Within DFT-r2SCAN, ZrNi$_{2}$Si$_{3}$ (space group I4/mmm) is found to have a modulus of rigidity of 105 GPa and a Young's modulus of elasticity of 262 GPa. Within DFT-r2SCAN, Fe$_{8}$Co$_{2}$Si (space group C2/m) is found to have a net spin moment of 2.2 μB/atom. Within r²SCAN+rVV10, AgZn$_{2}$InS$_{4}$(101) surface (space group I$\bar{4}$2m) is found to have a surface energy σ of 0.7 J m⁻². Within DFT-r2SCAN, Co$_{2}$FePb(100) surface (space group Fm$\bar{3}$m) is found to have a surface energy σ of 0.7 J m⁻². Within DFT-r2SCAN, CuRuO4 (space group I41md) is found to have a net spin moment of 0.0 μB/atom. CoTaTe$_{2}$ (space group P2$_{1}$/c) was studied in r²SCAN+rVV10, where its bulk elastic modulus equals 41 GPa. MgBe2Se3 (space group Cc) was studied in DFT-HSE06, where its calculated band gap E$_{g}$ equals 3.5 eV. Experiment gives WS2 (R3m) a density of 7.73 g/cm³ (3R). Within r²SCAN+D4, 3R-WS2 (space group R3m) is found to have a volumetric mass density of 7.53 g cm⁻³ and an E$_{compound}$ − E$_{competing}$ phases of -920 meV per atom. Ti$_{4}$ZnAl$_{11}$ (space group P4mm) was studied in DFT-r2SCAN, where its modulus of rigidity equals 91 GPa and its Young's modulus of elasticity equals 217 GPa. Within r²SCAN+rVV10, LaAuZnAs2 (space group Cm) is found to have an E$_{f}$ of -0.8 eV atom⁻¹. Within DFT-r2SCAN, barium gadolinium tantalum oxide (Ba$_{2}$GdTaO$_{6}$) (space group I4/m) (remark: the magnetic order is undecided) is found to have a highest magnetic moment on any atom of 6.84 μB, a magnetisation μ$_{0M}$ of 0.53 T and an energy gain of the FM state over the most stable alternative spin configuration of 0.0 meV per magnetic atom. LiMg$_{3}$VO$_{5}$ (space group Cm) was studied in r²SCAN+U, where its volumetric mass density equals 3.82 g cm⁻³ and its E$_{compound}$ − E$_{competing}$ phases equals 12 meV per atom. A (001) slab of cadmium(II) selenide (CdSe) (space group P4/nmm) was studied in r²SCAN+rVV10, where its surface energy σ equals 0.2 J m⁻². The (011) surface of K2ZnBr4 (space group P21/m) was studied in r²SCAN+rVV10, where its surface energy σ equals 0.2 J m⁻². The (20-1) surface of Th2CI3 (space group C2/m) was studied in r²SCAN+D4, where its surface energy σ equals 0.1 J m⁻². Within r²SCAN+rVV10, SiCH4Br (space group Pbca) is found to have a hole polaron level above the VBM of 1.27 eV and a self-trapped hole (STH) binding energy of 0.49 eV. Within DFT-r2SCAN, dibarium germanate (Ba$_{2}$GeO$_{4}$) (space group Pna2$_{1}$) is found to have a net spin moment of 0.0 μB/atom. Within DFT-r2SCAN, Sc$_{3}$PbS (space group Cmcm) is found to have a calculated band gap E$_{g}$ of 0.0 eV. Fe$_{7}$Pt (space group Im$\bar{3}$m) was studied in DFT-r2SCAN, where its E$_{f}$ equals -0.1 eV atom⁻¹. An interstitial I atom ($\mathrm{I_{i}}$) in Cd$_{2}$ZnTe$_{2}$Se (space group Cmc2$_{1}$) was studied in r²SCAN+rVV10, where its I binding energy (one added atom) equals -2.17 eV, its ΔV on adding one I atom equals 31.8 Å^3 and its Δμ$_{tot}$ of the cell upon incorporation of a single I atom equals 1 μB. Within the study of adsorption in HSE06+D4 (starting from r²SCAN's structures), wurtzite-kesterite CZSiS(010) surface is found to have a HSE06+D4 adsorption energy of oxygen of 1.89 eV, a HSE06+D4 adsorption energy of sulfur of 0.83 eV and an E$_{ads}$(O) − E$_{ads}$(S) (HSE06+D4) of 1.062 eV. As measured, Ag2Mo2O7 (P-1) has a band gap of 2.63 eV (diffuse reflectance). m-disilver dimolybdate was studied in DFT-HSE06, where its calculated band gap E$_{g}$ equals 3.2 eV. LaTaN$_{3}$ (space group Cm) was studied in DFT-r2SCAN, where its bulk elastic modulus equals 148 GPa. Within DFT-r2SCAN, the (0001) surface of Zn18W17MoN36 (space group P-6m2) is found to have a surface energy σ of 1.9 J m⁻².